DFT results

compound, symmetry, system, method, remark, result, experiment
Hf5NbCN5, #156, "substitutional titanium impurity at the hafnium site (TiHf) (site 4 of 5), 1 of 15 replaced", r2SCAN+D3(BJ)-ATM, doubtful: it includes the strain energy of another functional's geometry, substitutional energy 0.21 eV, -
AlSb(110) slab, #216, film 13.1 angstroms in thickness, RPBE+D3, -, valence band maximum below the vacuum level 4.58 eV, ionisation energy 5.22 eV ((110) face)
Li8PbO6, #148, "neutral lithium self-interstitial (Li_i), simulation box of 30 atoms", DFT-PBEsol, -, calculated maximum bandgap in the neighbourhood of the Fermi energy 2.403 eV; calculated occupied-unoccupied gap 0.000 eV, -
Li3PS4, I-42m, "(100) surface, 13.9 Å film", DFT-r2SCAN, -, valence band maximum below the vacuum level 5.96 eV, -
anhydrite (CaSO4), -, "(001) slab, film 10.5 angstroms in thickness", r2SCAN+D3(BJ)-ATM, -, E_surf 0.53 J/m², -
ordered Hf0.5Ti0.5SSe, #6, "substitutional nitrogen impurity at the sulfur site (NS) (next to 2 Hf and 1 Ti), 1 of 8 replaced", SevenNet-l3i5 (machine-learned potential), doubtful: it includes the strain energy of another functional's geometry, substitutional energy 0.66 eV, -
ordered GeS0.5Se1.5, #5, "substitutional boron impurity at the germanium site (BGe) (next to 2 S and 2 Se), 1 of 12 replaced", DFT-PBE, "doubtful: the moment doesn't fit the electron count, so bands are partly filled on this k-mesh", calculated maximum bandgap in the neighbourhood of the Fermi energy 1.184 eV; calculated occupied-unoccupied gap 0.000 eV, -
L10 PtPd, -, "neutral palladium vacancy (VPd), (001)-oriented, in-plane biaxial strain of -0.75%, supercell size 32 atoms", DFT-PBE, -, average outward breathing displacement of the defect's nearest neighbours -0.057 Å; maximum atomic displacement in the host lattice 0.088 Å, -
PdCuSi3Ge, #160, -, DFT-PBE, -, mean atomic volume 16.3 Å³/atom, -
Cu3AgSO, #160, -, MACE-MPA-0 (machine-learned potential), doubtful: it relaxed to a cell whose proportions differ from the given one's by over 8%, heat of formation -0.26 eV/atom, -
RuCoSi2(100) slab, #4, film 4.6 angstroms in thickness, DFT (LDA), -, mean density of states in a window of roughly ±0.2 eV centred on EF 0.999 states/eV per atom; maximum site-projected spin moment 0.000 μ_B, -
GeSb2Te4, #166, "neutral germanium-on-antimony antisite (GeSb), simulation box of 28 atoms", rSCAN, "doubtful: the average over energy may be far from the value at the Fermi level itself, and can even change the other way", mean density of states in a window of roughly ±0.4 eV centred on EF 0.388 states/eV per atom, -
GeSb2SeTe3, #160, "substitutional arsenic impurity at the selenium site (AsSe), biaxially strained by -1.5% in the ordered crystal's own (0001) plane, 1 out of 4", rVV10, -, a 4.225 Å; cell parameter along the c axis 41.78 Å; mean dopant-site bond length (CN = 3) 2.826 Å; volumetric strain based on volume per atom -0.438 %, -
SnPbSi6C4Ge4, #6, -, PET-MAD-S 1.6 (machine-learned potential), -, heat of formation 0.39 eV/atom, -
TiSiC2(10-10) slab, #186, film 11.1 angstroms in thickness, DFT-PBE, -, E_surf 1.73 J/m², -
Ba2SrPbTi4O12, #8, -, DFT-PBEsol, -, me* 0.68 m₀, -
CsKPtCl3Br3, R3m, "(11-20) surface, 11.2 Å film", HSEsol, -, calculated minimum direct band gap 2.756 eV, -
WCTe, #36, -, DFT (LDA), -, mean density of states in a window of roughly ±0.2 eV centred on EF 0.485 states/eV per atom, -
RuAl2, #139, "neutral ruthenium-on-aluminum antisite (RuAl), Al-rich environment, 27 atoms per supercell", DFT-PBE, -, defect formation energy 3.74 eV, -
TaW2N3, Pm, -, DFT-PBEsol, -, mean density of states in a window of roughly ±0.4 eV centred on EF 0.447 states/eV per atom, -
GaAl2N3, #8, "neutral nitrogen vacancy (VN) (site 3 of 6), simulation box of 36 atoms", DFT-PBEsol, "doubtful: the moment doesn't fit the electron count, so bands are partly filled on this k-mesh", calculated maximum bandgap in the neighbourhood of the Fermi energy 2.309 eV; calculated occupied-unoccupied gap 0.000 eV, "GaAl2N3 (alloy, P63mc): band gap 4.87 eV (film, optical transmittance and reflectance)"
zinc-blende HgTe(110) slab, -, film 7.1 angstroms in thickness, SCAN, -, electron affinity 4.36 eV, HgTe (F-43m): electron affinity 5.5 eV
C14 HfAl2(10-10) slab, -, film 9.0 angstroms in thickness, DFT-PBEsol, -, mean density of states in a window of roughly ±0.2 eV centred on EF 0.498 states/eV per atom, -
Zr2TaC3, #139, -, DFT-PBE, doubtful: it includes the strain energy of another functional's geometry, heat of formation -0.86 eV/atom, -